DFT results

| Compound | Space group | Case | Theory | Remark | Result | observed |
|---|---|---|---|---|---|---|
| MnZnAg$_{2}$O$_{4}$ | P2/m | - | r²SCAN+U | - | net magnetization 0.0 μ_B/atom | - |
| InTlS$_{2}$ | R-3m | - | HSE06 with spin–orbit coupling | - | intrinsic carrier conc. (T = 600 K) 5.7e+14 per cm³; intrinsic carrier conc. (T = 900 K) 5.3e+16 per cm³ | - |
| Rb$_{3}$Sb$_{2}$Br$_{9}$ | P-3m1 | mobile holes (h⁺) | HSE06 with spin–orbit coupling | - | maximum PF/τ at 300 K 6.8 ×10¹⁰ W/(m K² s); maximum PF/τ at 600 K 14 ×10¹⁰ W/(m K² s); maximum PF/τ at 900 K 20 ×10¹⁰ W/(m K² s) | - |
| YSbS$_{3}$ | P2$_{1}$/m | n-type carriers | HSE06 with spin–orbit coupling | - | thermopower S with 1e+18 carriers/cm³ at 600 K -646 μV K⁻¹; thermopower S with 1e+19 carriers/cm³ at 600 K -448 μV K⁻¹; thermopower S with 1e+20 carriers/cm³ at 600 K -249 μV K⁻¹; thermopower S with 1e+21 carriers/cm³ at 600 K -56 μV K⁻¹ | - |
| CeZrF7 | P21 | - | r²SCAN+U and HSE06 | - | k²_max (thickness-shear mode) 0.8 %; maximum effective transverse piezoelectric coefficient e$_{31}$,f 0.13 C/m2; largest energy harvesting figure of merit e$_{31}$,f²/ε 0.2 GPa | - |
| SmRbO$_{2}$ | R-3m | - | r²SCAN | 4f levels left out | energy above the convex hull 0.0 meV per atom; density 6.12 g/cm3 | - |
| HfAu$_{2}$Te$_{3}$ | C2/m | - | r²SCAN with spin–orbit coupling | The undoped crystal's own electrons and holes change the coefficient by 10 μV/K or more up to 10¹⁹ per cm³ at 600 K and up to 10²⁰ at 900 K, and the second set's often at heavier doping and lower temperature too. Those values, of which some even have their sign reversed, hang on the gap, and on giving electrons and holes the same relaxation time. r2SCAN usually makes a gap too narrow. HSE06 gives these bands a gap of 0.71 eV | S (undoped, 300 K) -60 μV K⁻¹; S (undoped, 600 K) -72 μV K⁻¹; S (undoped, 900 K) -63 μV K⁻¹ | - |
| ZrSr$_{6}$O$_{8}$ | Fm-3m | - | r²SCAN | - | vibrational contribution to the free energy at 50 K 48 meV per atom; vibrational contribution to the free energy at 100 K 45 meV per atom; vibrational contribution to the free energy at 200 K 33 meV per atom; vibrational contribution to the free energy at 298 K 12 meV per atom; vibrational contribution to the free energy at 600 K -94 meV per atom; vibrational contribution to the free energy at 1000 K -292 meV per atom | - |
| PdSb$_{2}$S$_{4}$ | P2$_{1}$/c | - | r²SCAN+rVV10 | - | d$_{NN}$(Pd–S) 2.33 Å; d$_{NN}$(Sb–S) 2.50 Å | - |
| Si$_{2}$Se | Cmcm | mobile holes (h⁺) | HSE06 with spin–orbit coupling | - | maximum PF/τ at 300 K 4.6 ×10¹⁰ W/(m K² s); maximum PF/τ at 600 K 12 ×10¹⁰ W/(m K² s); maximum PF/τ at 900 K 20 ×10¹⁰ W/(m K² s) | - |
| As | Cmce | n-type carriers | HSE06 with spin–orbit coupling | - | thermopower S with 1e+18 carriers/cm³ at 300 K -339 μV K⁻¹; thermopower S with 1e+19 carriers/cm³ at 300 K -158 μV K⁻¹; thermopower S with 1e+20 carriers/cm³ at 300 K -60 μV K⁻¹; thermopower S with 1e+21 carriers/cm³ at 300 K -37 μV K⁻¹ | - |
| Bi$_{2}$OS$_{2}$ | Cmc2$_{1}$ | - | r²SCAN | - | largest longitudinal piezoelectric stress constant 1.51 C/m2; maximum longitudinal piezoelectric strain coefficient 51.8 pC/N; maximum piezoelectric strain constant in shear 72.7 pC/N; unsigned hydrostatic piezo coefficient d$_{h}$ 21.2 pC/N; maximum longitudinal piezoelectric voltage coefficient g$_{33}$* 157 mV m/N; largest electromechanical coupling k_t² 11.8 % | - |
| Cs$_{2}$Te$_{3}$ | Cmc2$_{1}$ | mobile holes (h⁺) | HSE06 with spin–orbit coupling | - | thermopower S with 1e+18 carriers/cm³ at 600 K 724 μV K⁻¹; thermopower S with 1e+19 carriers/cm³ at 600 K 526 μV K⁻¹; thermopower S with 1e+20 carriers/cm³ at 600 K 327 μV K⁻¹; thermopower S with 1e+21 carriers/cm³ at 600 K 129 μV K⁻¹ | - |
| monoclinic W$_{3}$Gd$_{2}$O$_{12}$ | - | at 300 kelvin | r²SCAN | - | 50% thermal conductivity accumulation frequency 39 cm-1; 90% thermal conductivity accumulation frequency 244 cm-1 | - |
| weberite-type U$_{2}$Ba$_{2}$O$_{7}$ | - | - | r²SCAN+U | - | high-frequency edge of the phonon DOS 742 cm-1; mean phonon frequency 264 cm-1; T$_{D}$ derived from the average phonon frequency 506 K; width of the largest phonon bandgap 48 cm-1; vibrational energy at 0 K 49.0 meV per atom; specific isochoric heat capacity c$_{v}$ at T = 298 K 0.270 J/g·K | - |
| BiZnInS4 | Imma | holes | r²SCAN with spin–orbit coupling | The undoped crystal's own electrons and holes change the coefficient by 10 μV/K or more up to 10¹⁹ per cm³ at 900 K, and the second set's often at heavier doping and lower temperature too. Those values hang on the gap, and on giving electrons and holes the same relaxation time. r2SCAN usually makes a gap too narrow. HSE06 gives these bands a gap of 1.20 eV | maximum PF/τ at 300 K 27 ×10¹⁰ W/(m K² s); maximum PF/τ at 600 K 50 ×10¹⁰ W/(m K² s); maximum PF/τ at 900 K 65 ×10¹⁰ W/(m K² s) | - |
| AgGaGeO4 | I-4 | - | r²SCAN | - | specific isochoric heat capacity c$_{v}$ at T = 298 K 0.421 J/g·K | - |
| Ba3Fe2RhO9 | P63mc | at 600 K | r²SCAN+U | - | median heat-carrier MFP 13 nm; median v$_{g}$ (heat carriers) 2.7 km s⁻¹; median relaxation time of heat-carrying phonons 3.6 ps | - |
| ZnMg$_{2}$S$_{3}$ | Cc | n-type carriers | r²SCAN with spin–orbit coupling | - | thermopower S with 1e+18 carriers/cm³ at 300 K -320 μV K⁻¹; thermopower S with 1e+19 carriers/cm³ at 300 K -142 μV K⁻¹; thermopower S with 1e+20 carriers/cm³ at 300 K -38 μV K⁻¹ | - |
| ZrIn3 | I4/mmm | - | r²SCAN | - | (1/ρ)(dρ/dT) at 300 K 0.35 % per K; 77 K resistivity 2.6 μΩ·cm; ρ$_{wire}$ (8 nm, 300 K, best of three axes) 35 μΩ·cm; current-weighted electron mean free path at 300 K 14 nm; Drude scattering time τ at 300 K 17 fs; electronic part of the thermal conductivity at 300 K derived from the electrical resistivity via the W–F law 52 W/(m K) | - |
| Al$_{3}$Ca$_{3}$N$_{5}$ | P-1 | - | r²SCAN | - | max. polar LO freq. 873 cm-1 | - |
| In$_{4}$Ba$_{3}$O$_{9}$ | R32 | - | r²SCAN | - | frequency of the most intense Raman mode 436 cm-1; percentage contribution of the strongest mode to the total integrated Raman intensity 41; Raman scattering efficiency S of the strongest mode 89 ×10⁻⁹ per cm per sr; total Raman scattering efficiency S 210 ×10⁻⁹ per cm per sr; average ion-clamped dielectric constant 4.31 | - |
| α-alane (AlH$_{3}$) | - | - | r²SCAN | - | V/N 8 Å^3/atom | AlH3 (Pnnm): volume 9.52 Å³/atom (293 K, diffraction) |
| NaNdS$_{2}$O$_{8}$ | P-1 | at 300 kelvin | r²SCAN | - | intragrain lattice thermal conductivity along a for a grain size of 100 nm 1.5 W/(m K); lattice thermal conductivity κ$_{L}$ of an individual 100 nm crystallite along the b axis 1.3 W/(m K); lattice thermal conductivity along the c axis within a single 100 nm grain 1.2 W/(m K) | - |